{"compound": "VPtGa", "space_group": "Cmcm", "system": "[010] axis strained uniaxially by -3%", "method": "DFT-HSE06", "volume [Å³/atom]": 14.8}
{"compound": "Cs₂YScSe₄", "space_group": "P-3m1", "method": "DFT-HSE06", "volume [Å³/atom]": 30.8}
{"compound": "SrFeAl₂", "space_group": "P2₁/m", "method": "PET-OMat-S (machine-learned potential)", "volume [Å³/atom]": 21.4}
{"compound": "LaRh2O6", "space_group": "P-31m", "method": "DFT-PBEsol", "volume [Å³/atom]": 13.2}
{"compound": "Ru₅Pt₄", "space_group": "I4/mmm", "system": "[110] axis strained uniaxially by +2%", "method": "DFT-HSE06", "volume [Å³/atom]": 14.1}
{"compound": "Hg₃Cd₅S₇Se", "space_group": "P3m1", "method": "PET-MAD-S 1.6 (machine-learned potential)", "volume [Å³/atom]": 26.1}
{"compound": "Cr₂W₅", "space_group": "C2/m", "system": "-2.4% equibiaxial strain in (010)", "method": "DFT-r2SCAN", "volume [Å³/atom]": 14.3}
{"compound": "LiAg₃C₄N₄S₄", "space_group": "P1", "method": "PET-OMAD-S (machine-learned potential)", "volume [Å³/atom]": 17.5}
{"compound": "Ti₂InN MAX phase", "system": "-0.8% equibiaxial strain in (10-10)", "method": "PET-MAD-S 1.6 (machine-learned potential)", "volume [Å³/atom]": 14.3}
{"compound": "C₁₆H₃₀Si₂", "space_group": "P-1", "system": "pressurized to 1.5 GPa", "method": "r²SCAN+D3(BJ)", "volume [Å³/atom]": 8.0, "measured": "C16H30Si2 (P-1) at ambient pressure: volume 9.78 Å³/atom (178 K, diffraction)"}
{"compound": "In₅GaAs₄Sb₂", "space_group": "P3m1", "method": "HISS", "volume [Å³/atom]": 29.1}
{"compound": "Hg2Cd3Se4Te", "space_group": "Imm2", "system": "+2% biaxial strain in the (100) plane", "method": "DFT-r2SCAN", "volume [Å³/atom]": 31.0}
{"compound": "Sb4SeTe5", "space_group": "Imm2", "system": "at 4.5 GPa", "method": "DFT-PBEsol", "remark": "doubtful: it relaxed to a cell whose proportions differ from the given one's by over 8%", "volume [Å³/atom]": 27.4}
{"compound": "Fe4Pt5Ni", "space_group": "P4/mmm", "system": "at 1.5 GPa", "method": "PET-OMat-S (machine-learned potential)", "volume [Å³/atom]": 13.7}
{"compound": "Ni₈AuAgSn₂", "space_group": "P3m1", "method": "DFT-PBEsol", "volume [Å³/atom]": 12.9}
{"compound": "GaInAl₂N₄", "space_group": "C2/m", "system": "[001] axis strained uniaxially by +1.5%", "method": "PET-OMat-S (machine-learned potential)", "volume [Å³/atom]": 10.0}
{"compound": "Sn₂S₃Te", "space_group": "P3m1", "method": "rev-vdW-DF2", "volume [Å³/atom]": 25.2}
{"compound": "Cd₃GeTe₄", "space_group": "Pm-3m", "method": "DFT (LDA)", "volume [Å³/atom]": 26.0}
{"compound": "Hg₃Be₅S₇Se", "space_group": "P3m1", "method": "DFT-PBEsol", "volume [Å³/atom]": 18.2}
{"compound": "Ca2N2Br", "space_group": "C2/c", "system": "-1% biaxial strain in the (010) plane", "method": "PET-MAD-S 1.6 (machine-learned potential)", "volume [Å³/atom]": 18.0}
{"compound": "LuZnF5", "space_group": "C2/c", "method": "DFT-r2SCAN", "volume [Å³/atom]": 14.2}
{"compound": "HfPd₂Te₃Se₃", "space_group": "P3m1", "method": "DFT-r2SCAN", "volume [Å³/atom]": 25.8}
{"compound": "Cd₃Sn₂Se₃TeS", "space_group": "Cm", "method": "PET-OMat-S (machine-learned potential)", "volume [Å³/atom]": 32.3}
{"compound": "SnTe₃", "space_group": "P4/nmm", "method": "PET-OMat-S (machine-learned potential)", "volume [Å³/atom]": 32.8}
{"compound": "BaPt₃B", "space_group": "P4mm", "method": "AM05", "volume [Å³/atom]": 16.9}
{"compound": "BaCu₂GeS₄", "space_group": "I222", "method": "PET-OMAD-S (machine-learned potential)", "volume [Å³/atom]": 21.9, "measured": "BaCu2GeS4 (P31): volume 21.65 Å³/atom (diffraction)"}
{"compound": "Na₂CoS₂", "space_group": "Ibam", "method": "HISS", "remark": "doubtful: it relaxed to a cell whose proportions differ from the given one's by over 8%", "volume [Å³/atom]": 21.1}
{"compound": "MoFeIr₂", "space_group": "P4/mmm", "method": "DFT-HSE06", "volume [Å³/atom]": 13.3}
{"compound": "CsRbOsO₄", "space_group": "I-4", "method": "r²SCAN+rVV10", "volume [Å³/atom]": 25.8}
{"compound": "PtSi₂O₄", "space_group": "P2₁/c", "method": "r²SCAN+rVV10", "volume [Å³/atom]": 10.5}
{"compound": "MnFePtPd", "space_group": "Imm2", "method": "DFT-r2SCAN", "volume [Å³/atom]": 14.4}
{"compound": "Au₅Al", "space_group": "P4/mmm", "system": "+1.6% equibiaxial strain in (001)", "method": "MS0", "volume [Å³/atom]": 16.7}